Computed values

## La4N2S3 (space group Pnnm)
PBE results
lattice constant a: 6.802 Å
lattice constant b: 15.60 Å
lattice constant c: 4.084 Å
density: 5.210 g/cm³
mean distance to the nearest neighbour: 2.577 Å
shortest distance between two atoms: 2.361 Å
experiment: a = 6.42, b = 15.814, c = 4.099 Å (single crystal, single-crystal X-ray diffraction, on the paper's own axes)

## trigonal Ge1 Si5 (space group P3m1, trigonal)
PBE results
lattice constant a: 3.879 Å
lattice constant c: 19.24 Å

## cubic AcH2 (actinium dihydride) (space group Fm-3m, cubic)
r2SCAN results
lattice constant a: 5.919 Å
experiment: a = 5.67 Å (fcc)

## tetragonal O5 Ti4 (space group I4/m, tetragonal)
r2SCAN results
lattice constant a: 6.596 Å
lattice constant c: 4.143 Å
experiment: a = 6.594 Å (ordered tetragonal superstructure, long annealed at 700 and 400 C)

## trigonal ordered W0.5Mo0.5Ge (space group P-3m1, trigonal)
PBEsol results
lattice constant a: 3.142 Å
lattice constant c: 7.265 Å
density: 11.36 g/cm³
mean distance to the nearest neighbour: 2.561 Å
shortest distance between two atoms: 2.556 Å

## CuAu-ordered In0.5Ga0.5P (space group P-4m2, tetragonal)
PBEsol results
lattice constant a: 3.989 Å
lattice constant c: 5.693 Å

## trigonal Ge1 Si1 Sn1 (space group P3m1, trigonal), B-on-Si substitution (B_Si) (site 2 of 4), on 1 of 12 sublattice sites
PBEsol results
lattice constant a: 4.092 Å
lattice constant c: 20.52 Å
mean distance from the doped site to its 4 nearest neighbours: 2.210 Å
change in volume per atom: -2.756 %

## cubic Co1 Ti1 (space group Pm-3m, cubic)
PBEsol results
lattice constant a: 2.937 Å
density: 7.002 g/cm³
mean distance to the nearest neighbour: 2.543 Å
shortest distance between two atoms: 2.543 Å
experiment: a = 2.991 Å (bcc, X-ray diffraction)